First-principles data

rev-vdW-DF2 run on Ga1 Sb1 [P4/nmm] finished: E_f = 0.13 eV per atom; vs observed: Ga1 Sb1 (F-43m): formation enthalpy = -41.9 kJ/mol
r2SCAN+rVV10 run on WMoTe4 [P-6m2], at 4.5 GPa (remark: without LO-TO splitting) finished: top zone-centre optical mode = 299 cm⁻¹